Calculated properties

HfSiC2 in No. 156
functional: rev-vdW-DF2
calculated band gap: 0.64 eV

FePtNi6 intermetallic in No. 25, +2% biaxial (010) strain at constant perpendicular cell length
functional: DFT (PBEsol)
mean distance to the nearest neighbour: 2.493 Å
shortest distance from Ni to its first shell of neighbours: 2.464 Å
longest distance from Ni to its first shell of neighbours: 2.609 Å

ordered PtIrSi0.5Ge1.5 in No. 6, fixed Pt2Ni2SiGe3 cell
functional: r2SCAN meta-GGA
mean distance to the nearest neighbour: 2.410 Å
mean distance from the Ir site to its 10 nearest neighbours: 2.620 Å

ordered In0.5Ga0.5Se in No. 160, [1-100] axis strained uniaxially by +4.5%
functional: DFT-LDA
energy relative to the unstrained cell: 11.00 meV/atom
uniaxial stress, positive in tension: 3.002 GPa

In2YAlN4 in Pm
functional: PET-OMat-S (machine-learned potential)
bulk modulus: 126 GPa

ordered In0.5Ga0.5P0.5Sb0.5 in No. 156, +2% biaxial strain parallel to (0001)
functional: DFT (PBEsol)
calculated band gap: 0.00 eV

CaHgC2O6 in No. 148
functional: DFT (PBEsol)
hole mass (harmonic mean over directions): 1.811 m_e
shear modulus (Hill average): 21.19 GPa
Young's modulus (Hill average): 58.56 GPa
elastic constant C11: 137.7 GPa
elastic constant C12: 91.56 GPa

cobalt zinc oxide CoZnO2 in No. 156, -2.4% biaxial strain parallel to (0001)
functional: rigid-ion Morse (force field)
volume: 11.6 Å³ per atom

lithium tantalum oxide LiTaO3 in No. 127
functional: CHGNet 0.3.0 (machine-learned potential)
volume: 11.7 Å³ per atom
expt.: LiTaO3 (R3c): volume = 10.56 Å³/atom (diffraction)

B6Sb in No. 166
functional: PET-MAD-S 1.6+D3(BJ) (machine-learned potential)
shear modulus (Hill average): 144.7 GPa
Young's modulus (Hill average): 342.1 GPa
elastic constant C11: 412.5 GPa
elastic constant C12: 123.2 GPa
elastic constant C13: 50.68 GPa
elastic constant C33: 356.6 GPa

Si5GeN8 in Cc
functional: DFT-LDA
calculated band gap: 4.25 eV

cubic perovskite SrNbO3 in Pm-3m, -1.5% biaxial strain in the (001) plane
functional: r2SCAN meta-GGA
density of states within about 0.2 eV of the Fermi level: 0.240 states/eV per atom